BaGd2O4 (barium gadolinium oxide) (space group Fd-3m) by r2SCAN → formation energy -3.45 eV per atom
Pd2PtS6 (palladium platinum sulfide) (space group P-1) by HSE06+D3 → formation energy -0.36 eV per atom
Na-Mg-Zn compound NaMg6Zn6 (space group P6/mmm) by r2SCAN → formation energy -0.07 eV per atom
Ag6ZrF14 (silver zirconium fluoride) (space group C2/m) by r2SCAN → formation energy -1.91 eV per atom
Cu-Zn-Ga compound CuZn5Ga (space group C2/m), non-spin-polarized by r2SCAN → formation energy 0.02 eV per atom
double perovskite WFeBa2O6 (space group Fm-3m) by r2SCAN+U → formation energy -2.68 eV per atom
Nb2NiIr5 (space group P4/mmm) by r2SCAN → formation energy -0.60 eV per atom
Si3H3OBr7·2H2O (space group P1) by r2SCAN → formation energy -0.90 eV per atom
Ce-Ru-Al compound CeRu3Al2 (space group P6/mmm) by PBE → formation energy -0.36 eV per atom
Sr-Ag-Bi compound SrAgBi (space group P63/mmc) by r2SCAN → formation energy -0.72 eV per atom
AlCrF6 (aluminum chromium fluoride) (space group R-3) by r2SCAN+U → formation energy -3.46 eV per atom
AcPuSn (space group I4/mmm) by PBE → formation energy -0.47 eV per atom
CaHg6F8 (calcium mercury fluoride) (space group R-3m) by r2SCAN+rVV10 → formation energy -1.89 eV per atom
Ni2ZnP (nickel zinc phosphide) (space group Pmn21), non-spin-polarized by r2SCAN → formation energy -0.35 eV per atom
Ba2N4C (space group C2/m) by r2SCAN → formation energy -0.80 eV per atom
cubic BaCl2 (space group Fm-3m) by r2SCAN0 → formation energy -3.02 eV per atom; vs experimental value: BaCl2 (Pnma): formation enthalpy = -858.5 kJ/mol (298 K, experimental value from the JANAF tables)
BaSnS2 (barium tin sulfide) (space group P21/c) by r2SCAN+rVV10 → formation energy -1.49 eV per atom
Cr2F5 (chromium fluoride) (space group C2/m) by r2SCAN+U → formation energy -2.85 eV per atom
MnCo2RhP2 (manganese cobalt rhodium phosphide) (space group Pmn21) by PBE → formation energy -0.62 eV per atom
Li-Gd-Zn-Al compound LiGd2ZnAl2 (space group C2/m) by r2SCAN → formation energy -0.36 eV per atom
mixed-valence perovskite AuCsI3 by r2SCAN+rVV10 → formation energy -0.82 eV per atom
In6WO12 (indium tungsten oxide) (space group R-3) by PBE → formation energy -1.66 eV per atom
NaLuF4 (sodium lutetium fluoride) (space group I41/amd) by r2SCAN → formation energy -3.93 eV per atom
CsCdNbS4 (space group I-4) by r2SCAN → formation energy -1.13 eV per atom